{"compound": "ZnNa4Te2Cl2", "space_group": "I4/mmm", "method": "SevenNet-l3i5 (machine-learned potential)", "Hill-averaged shear modulus GH [GPa]": 10.02, "aggregate Young's modulus Y (VRH) [GPa]": 25.64, "elastic constant C11 [GPa]": 55.41, "elastic constant C12 [GPa]": 24.40, "elastic constant C13 [GPa]": 8.13, "elastic constant C33 [GPa]": 17.60}
{"compound": "half-Heusler SnNiZr", "space_group": "F-43m", "method": "GGA-PBEsol", "Hill-averaged shear modulus GH [GPa]": 79.58, "aggregate Young's modulus Y (VRH) [GPa]": 199.4, "elastic constant C11 [GPa]": 257.7, "elastic constant C12 [GPa]": 72.95, "elastic constant C44 [GPa]": 72.02, "measured": "shear modulus 85 GPa (half-Heusler, isotropic polycrystal, printed as c44, RUS), Young's modulus 187.7 GPa (half-Heusler, polycrystal, hot-pressed, RUS)"}
{"compound": "Al3Ga3P5Sb", "space_group": "P3m1", "method": "PET-OMat-S (machine-learned potential)", "Hill-averaged shear modulus GH [GPa]": 40.07, "aggregate Young's modulus Y (VRH) [GPa]": 100.8, "elastic constant C11 [GPa]": 122.6, "elastic constant C12 [GPa]": 46.28, "elastic constant C13 [GPa]": 33.74, "elastic constant C33 [GPa]": 153.7}
{"compound": "Ti4GeC3", "space_group": "P-43m", "method": "PET-MAD-S 1.6 (machine-learned potential)", "Hill-averaged shear modulus GH [GPa]": 20.03, "aggregate Young's modulus Y (VRH) [GPa]": 57.26, "elastic constant C11 [GPa]": 178.2, "elastic constant C12 [GPa]": 113.1, "elastic constant C44 [GPa]": 14.32, "Poisson's ratio (Hill)": 0.429}
{"compound": "Y2Ge2O7", "space_group": "C2/m", "method": "GGA-PBEsol", "Hill-averaged shear modulus GH [GPa]": 47.03, "aggregate Young's modulus Y (VRH) [GPa]": 125.7, "Poisson's ratio (Hill)": 0.337, "vL (polycrystal) [km/s]": 6.381, "aggregate shear-wave velocity VS [km/s]": 3.167}
{"compound": "ZrHfN", "space_group": "Pmn21", "method": "MACE-MPA-0 (machine-learned potential)", "Hill-averaged shear modulus GH [GPa]": 86.12, "aggregate Young's modulus Y (VRH) [GPa]": 222.1, "Poisson's ratio (Hill)": 0.289, "vL (polycrystal) [km/s]": 5.403, "aggregate shear-wave velocity VS [km/s]": 2.941, "Debye temperature ΘD from the average sound velocity [K]": 389.5}
{"compound": "ScBiO3", "space_group": "R3c", "system": "at 5 GPa", "method": "CHGNet 0.3.0 (machine-learned potential)", "Hill-averaged shear modulus GH [GPa]": 30.44, "aggregate Young's modulus Y (VRH) [GPa]": 84.41, "elastic constant C11 [GPa]": 198.9, "elastic constant C12 [GPa]": 148.7, "elastic constant C13 [GPa]": 93.44, "elastic constant C33 [GPa]": 122.9}
{"compound": "InNiAg2Au", "space_group": "R3m", "method": "SevenNet-l3i5 (machine-learned potential)", "Hill-averaged shear modulus GH [GPa]": 17.21, "aggregate Young's modulus Y (VRH) [GPa]": 48.97, "elastic constant C11 [GPa]": 111.8, "elastic constant C12 [GPa]": 87.48, "elastic constant C13 [GPa]": 103.5, "elastic constant C33 [GPa]": 190.0}
{"compound": "ordered Ga0.5Al0.5P0.75Sb0.25", "space_group": "Pm", "method": "MACE-MPA-0 (machine-learned potential)", "Hill-averaged shear modulus GH [GPa]": 38.09, "aggregate Young's modulus Y (VRH) [GPa]": 98.28, "Poisson's ratio (Hill)": 0.290, "Vickers hardness (empirical model) [GPa]": 5.752, "vL (polycrystal) [km/s]": 5.875, "aggregate shear-wave velocity VS [km/s]": 3.194}
{"compound": "HgCd2S2Se", "space_group": "P3m1", "method": "LDA", "Hill-averaged shear modulus GH [GPa]": 14.06, "aggregate Young's modulus Y (VRH) [GPa]": 39.36, "elastic constant C11 [GPa]": 90.34, "elastic constant C12 [GPa]": 54.81, "elastic constant C13 [GPa]": 50.50, "elastic constant C33 [GPa]": 97.06}
{"compound": "Fe2BiScO6", "space_group": "R3", "method": "PET-OMat-S (machine-learned potential)", "Hill-averaged shear modulus GH [GPa]": 63.19, "aggregate Young's modulus Y (VRH) [GPa]": 164.4, "elastic constant C11 [GPa]": 259.7, "elastic constant C12 [GPa]": 128.9, "elastic constant C13 [GPa]": 80.82, "elastic constant C33 [GPa]": 177.0}
{"compound": "ordered Mg0.5Zn0.5WO4", "space_group": "P2", "method": "PET-OMAD-S (machine-learned potential)", "Hill-averaged shear modulus GH [GPa]": 56.82, "aggregate Young's modulus Y (VRH) [GPa]": 151.0, "Poisson's ratio (Hill)": 0.329, "vL (polycrystal) [km/s]": 5.486, "aggregate shear-wave velocity VS [km/s]": 2.772, "Debye temperature ΘD from the average sound velocity [K]": 416.6}
{"compound": "AlRhCu", "space_group": "P3m1", "method": "MACE-MPA-0 (machine-learned potential)", "Hill-averaged shear modulus GH [GPa]": 55.07, "aggregate Young's modulus Y (VRH) [GPa]": 145.7, "elastic constant C11 [GPa]": 208.4, "elastic constant C12 [GPa]": 90.09, "elastic constant C13 [GPa]": 94.81, "elastic constant C33 [GPa]": 265.5}
{"compound": "RhIr3Mn4Si4", "space_group": "Pm", "method": "PET-OMat-S (machine-learned potential)", "Hill-averaged shear modulus GH [GPa]": 69.05, "aggregate Young's modulus Y (VRH) [GPa]": 180.0}
{"compound": "GaP", "space_group": "P63mc", "system": "keeping the GaAs lattice", "method": "LDA", "Hill-averaged shear modulus GH [GPa]": 48.65, "aggregate Young's modulus Y (VRH) [GPa]": 110.1, "elastic constant C11 [GPa]": 120.2, "elastic constant C12 [GPa]": 20.35, "elastic constant C13 [GPa]": 8.12, "measured": "unstrained GaP (F-43m): shear modulus 55.3 GPa (isotropic average of measured elastic constants), Young's modulus 140 GPa"}
{"compound": "CdZnP4", "space_group": "F222", "method": "GGA-PBE", "Hill-averaged shear modulus GH [GPa]": 30.71, "aggregate Young's modulus Y (VRH) [GPa]": 76.78, "Poisson's ratio (Hill)": 0.250, "vL (polycrystal) [km/s]": 4.798, "aggregate shear-wave velocity VS [km/s]": 2.771}
{"compound": "Nb3Ru2N5", "space_group": "R-3m", "method": "PET-OMAD-S (machine-learned potential)", "Hill-averaged shear modulus GH [GPa]": 120.4, "aggregate Young's modulus Y (VRH) [GPa]": 315.6, "elastic constant C11 [GPa]": 502.6, "elastic constant C12 [GPa]": 229.2, "elastic constant C13 [GPa]": 197.1, "elastic constant C33 [GPa]": 324.6}
{"compound": "Ba2AsNbO6", "space_group": "P4/mmm", "method": "MACE-MPA-0 (machine-learned potential)", "Hill-averaged shear modulus GH [GPa]": 62.79, "aggregate Young's modulus Y (VRH) [GPa]": 159.4, "elastic constant C11 [GPa]": 229.1, "elastic constant C12 [GPa]": 72.10, "elastic constant C13 [GPa]": 75.61, "elastic constant C33 [GPa]": 150.5}
{"compound": "NbMg2GeO6", "space_group": "R3", "method": "MACE-MPA-0 (machine-learned potential)", "Hill-averaged shear modulus GH [GPa]": 66.38, "aggregate Young's modulus Y (VRH) [GPa]": 171.0, "elastic constant C11 [GPa]": 249.0, "elastic constant C12 [GPa]": 107.2, "elastic constant C13 [GPa]": 82.84, "elastic constant C33 [GPa]": 185.7}
{"compound": "pyrite-type SnO2", "method": "PET-OMat-S+D3(BJ) (machine-learned potential)", "Hill-averaged shear modulus GH [GPa]": 102.4, "aggregate Young's modulus Y (VRH) [GPa]": 262.3, "ΔE relative to the rutile structure [meV per atom]": 75.45, "Poisson's ratio (Hill)": 0.281, "vL (polycrystal) [km/s]": 6.766, "aggregate shear-wave velocity VS [km/s]": 3.733, "measured": "SnO2 (P42/mnm): shear modulus 101 GPa (single crystal, Voigt-Reuss-Hill average of ultrasonic elastic constants), Young's modulus 263 GPa (298 K), transverse speed of sound 3.75 km/s (polycrystal, ultrasonic); SnO2 (rutile, P42/mnm): Poisson's ratio 0.294 (298 K, Hill average from single-crystal constants, ultrasonic pulse), longitudinal speed of sound 7.02 km/s"}
{"compound": "Ga2Ag3Fe3", "space_group": "Pmmm", "method": "MACE-MPA-0 (machine-learned potential)", "Hill-averaged shear modulus GH [GPa]": 38.57, "aggregate Young's modulus Y (VRH) [GPa]": 102.9}
{"compound": "cubic BiLi3", "space_group": "Fm-3m", "method": "SCAN", "remark": "doubtful: the result may have an error that comes from the set-up or the analysis", "Hill-averaged shear modulus GH [GPa]": 10.38, "aggregate Young's modulus Y (VRH) [GPa]": 28.17, "elastic constant C11 [GPa]": 39.36, "elastic constant C12 [GPa]": 29.51, "elastic constant C44 [GPa]": 17.02}
{"compound": "BaCaSn2O6", "space_group": "P4/mmm", "method": "rigid-ion Morse (force field)", "Hill-averaged shear modulus GH [GPa]": 89.57, "aggregate Young's modulus Y (VRH) [GPa]": 225.5, "elastic constant C11 [GPa]": 283.0, "elastic constant C12 [GPa]": 96.56, "elastic constant C13 [GPa]": 89.28, "elastic constant C33 [GPa]": 286.3}
{"compound": "Al4RhNi2Co", "space_group": "Imma", "method": "PET-OMat-S (machine-learned potential)", "Hill-averaged shear modulus GH [GPa]": 55.77, "aggregate Young's modulus Y (VRH) [GPa]": 150.4, "frequency of the highest optical mode at Γ in the computed cell [cm-1]": 398.9, "configurational energy (Pmmm ordering taken as zero) [meV per atom]": 10.35}
{"compound": "Mn4WVZr2", "space_group": "R-3m", "method": "PET-OMat-S (machine-learned potential)", "Hill-averaged shear modulus GH [GPa]": 65.59, "aggregate Young's modulus Y (VRH) [GPa]": 174.7, "elastic constant C11 [GPa]": 255.7, "elastic constant C12 [GPa]": 118.0, "elastic constant C13 [GPa]": 143.5, "elastic constant C33 [GPa]": 234.4}
{"compound": "ordered Sn0.8Ge0.2SSe", "space_group": "P3m1", "method": "PET-OMat-S+D3(BJ) (machine-learned potential)", "Hill-averaged shear modulus GH [GPa]": 17.58, "aggregate Young's modulus Y (VRH) [GPa]": 45.22, "elastic constant C11 [GPa]": 112.5, "elastic constant C12 [GPa]": 39.31, "elastic constant C13 [GPa]": 14.72, "elastic constant C33 [GPa]": 29.96}
{"compound": "Co4IrSi10", "space_group": "I4/mmm", "method": "MACE-MPA-0 (machine-learned potential)", "Hill-averaged shear modulus GH [GPa]": 57.22, "aggregate Young's modulus Y (VRH) [GPa]": 155.2, "elastic constant C11 [GPa]": 279.6, "elastic constant C12 [GPa]": 92.39, "elastic constant C13 [GPa]": 163.4, "elastic constant C33 [GPa]": 229.0}
{"compound": "K3BrI2", "space_group": "P4/mmm", "method": "PET-OMAD-S (machine-learned potential)", "Hill-averaged shear modulus GH [GPa]": 6.44, "aggregate Young's modulus Y (VRH) [GPa]": 16.92, "elastic constant C11 [GPa]": 36.13, "elastic constant C12 [GPa]": 4.40, "elastic constant C13 [GPa]": 4.56, "elastic constant C33 [GPa]": 36.30}
{"compound": "ZnK4PAs", "space_group": "R3m", "method": "PET-OMAD-S (machine-learned potential)", "Hill-averaged shear modulus GH [GPa]": 7.25, "aggregate Young's modulus Y (VRH) [GPa]": 19.00, "elastic constant C11 [GPa]": 29.44, "elastic constant C12 [GPa]": 10.50, "elastic constant C13 [GPa]": 7.58, "elastic constant C33 [GPa]": 40.76}
{"compound": "wurtzite InP", "method": "MACE-MPA-0 (machine-learned potential)", "Hill-averaged shear modulus GH [GPa]": 28.24, "aggregate Young's modulus Y (VRH) [GPa]": 74.01, "elastic constant C11 [GPa]": 105.4, "elastic constant C12 [GPa]": 55.41, "elastic constant C13 [GPa]": 37.12, "elastic constant C33 [GPa]": 115.7, "measured": "InP (F-43m): shear modulus 33 GPa, Young's modulus 89 GPa"}
{"compound": "TiWCS", "space_group": "P-6m2", "method": "PET-OMat-S (machine-learned potential)", "Hill-averaged shear modulus GH [GPa]": 89.73, "aggregate Young's modulus Y (VRH) [GPa]": 233.1, "elastic constant C11 [GPa]": 322.1, "elastic constant C12 [GPa]": 106.2, "elastic constant C13 [GPa]": 132.7, "elastic constant C33 [GPa]": 354.9}
{"compound": "Al2B3As5", "space_group": "R3m", "method": "PET-OMat-S (machine-learned potential)", "Hill-averaged shear modulus GH [GPa]": 56.95, "aggregate Young's modulus Y (VRH) [GPa]": 141.3, "elastic constant C11 [GPa]": 163.8, "elastic constant C12 [GPa]": 41.00, "elastic constant C13 [GPa]": 49.20, "elastic constant C33 [GPa]": 221.8}